Calculated properties

TcOCl2F in Immm by vdW-DF3-opt2 -> average volume per atom 20.3 Å³ per atom
GaAg2BS4 in I-4 by DFT (PBE) -> average volume per atom 19.2 Å³ per atom
Ta3MnN4 in P2/c by DFT (r2SCAN) -> average volume per atom 10.6 Å³ per atom
Cs2Co2O5 in P63 by DFT (r2SCAN) -> average volume per atom 22.9 Å³ per atom
Hf3Sc4O12 in R3 by DFT (r2SCAN) -> average volume per atom 11.5 Å³ per atom
Tc2Be3Zn in P63/mmc by DFT (r2SCAN) -> average volume per atom 10.5 Å³ per atom
Gd(OH)2Cl in P4mm by r2SCAN+rVV10 -> average volume per atom 14.5 Å³ per atom [experimental value: Gd(OH)2Cl (P21/m): volume = 12.00 Å³/atom (141 K, diffraction)]
ZnMg2Li3N3 in I-4m2 by DFT (r2SCAN) -> average volume per atom 9.9 Å³ per atom
MnCl2 in Pnnm by hybrid DFT (HSE06) -> average volume per atom 22.8 Å³ per atom
Au4Li5O8F in C2/m by DFT (r2SCAN) -> average volume per atom 11.1 Å³ per atom
Co2MoVB6 in Amm2 by DFT (PBE) -> average volume per atom 8.1 Å³ per atom
BiLaSr2O6 in P2_1/c by DFT (PBE) -> average volume per atom 16.3 Å³ per atom